NbS2IBr in No. 2 / DD-PBE0+SOC / calculated smallest direct gap 2.497 eV
ZnAu2SiTe4 in No. 121 / PBEsol / bulk modulus 57 GPa
SrTe in No. 194, under 6 GPa / r2SCAN / volume 33 Å³ per atom
SrPt2Zn3 in P6/mmm / mBEEF / density of states within about 0.2 eV of the Fermi level 0.325 states/eV per atom
Zn3Cd2O5 in No. 166 / r2SCAN / density 7.506 g/cm³ / mean distance to the nearest neighbour 2.195 Å / lattice constant a 3.138 Å / lattice constant c 38.98 Å / mean distance from the Cd site to its 6 nearest neighbours 2.337 Å
Pt3Ti3Ge2Si in No. 156 / PBEsol (remark: without LO-TO splitting) / highest zone-center phonon 322 cm⁻¹
CaMgNb2B8 in Immm / r2SCAN / lowest optical phonon at the zone centre (negative if imaginary) 187.1 cm⁻¹
Cd2YSbO6 in No. 146 / LDA / electron effective mass 0.28 electron masses
GaHBr in No. 12 / DD-r2SCANH / calculated band gap 3.7 eV
Zr4TiGa in P4/mmm / r2SCAN / volume 21 Å³ per atom
Mg3BN3 in No. 123 / r2SCAN (remark: doubtful) / hole mass (harmonic mean over directions) 0.836 m_e
Nb6PdRh in Pm-3 / r2SCAN / density of states within about 0.4 eV of the Fermi level 0.934 states/eV per atom / shear modulus (Hill average) 83.32 GPa / Young's modulus (Hill average) 220.2 GPa / highest zone-centre vibration of the computed cell 275.5 cm⁻¹ / energy of mixing from Nb3Rh and Nb3Pd in the Pm-3n structure -0.545 meV/atom / Poisson's ratio (Hill average) 0.321
zinc-blende CdSe / r2SCAN / mean lattice thermal conductivity at 300 K 8.964 W/(m K) / mean lattice thermal conductivity at 300 K with a single isotope of each element 9.290 W/(m K); vs measured: CdSe (P63mc): thermal conductivity = 9 W/(m K) (300 K, approximate)
Al2In4NP5 in No. 6 / HISS / calculated smallest direct gap 0.829 eV / hole mass (harmonic mean over directions) 0.263 m_e
AlGa3N2As2 in No. 8 / PET-OMat-S (machine-learned potential) (remark: without LO-TO splitting) / highest zone-center phonon 514 cm⁻¹
TlRhF6 in R-3 / r2SCAN (remark: without LO-TO splitting) / highest zone-center phonon 524 cm⁻¹
Zn3Pd2NiRh3Al3 in No. 44 / MACE-MPA-0 (machine-learned potential) / highest zone-centre vibration of the computed cell 285.6 cm⁻¹
Ca2Y4SO7 in R3m / PBEsol / volume 16 Å³ per atom
PtHf2Se6 in No. 148 / LDA / volume 23 Å³ per atom
chalcostibite CuSbS2, uniaxial [100] strain of +1.2% / PET-OMat-S (machine-learned potential) (remark: without LO-TO splitting) / highest zone-center phonon 327 cm⁻¹; vs measured: CuSbS2 (orthorhombic chalcostibite, Pnma): highest zone-centre phonon = 332 cm⁻¹ (film, Raman spectroscopy)
Pt2AgGa in P4/mmm / LDA / density of states within about 0.2 eV of the Fermi level 0.225 states/eV per atom / mean Fermi velocity 10.72 10⁵ m/s
A15 GaV3 / GAM / volume 14 Å³ per atom
ZnTi3 in No. 139 / PBEsol / phonon-limited resistivity at 300 K 50 μΩ cm
Hf6NbCr2In3 in Cmmm / HSE06 / calculated band gap 0.0 eV